{"compound": "Mn3Si", "space_group": "Fm-3m", "method": "WC", "remark": "doubtful", "DOS within ~0.2 eV of EF [states/eV per atom]": 1.012, "⟨vF⟩ [10⁵ m/s]": 1.827, "spin polarization around the Fermi energy [%]": 67.24, "largest atomic spin magnetic moment [Bohr magnetons]": 2.165, "measured": "ordered moment = 0.19 μB (single crystal, for Mn, single-crystal neutron diffraction)"}
{"compound": "Y2Co2Ga", "space_group": "P4/mbm", "method": "DFT-PBEsol", "bulk modulus B [GPa]": 96}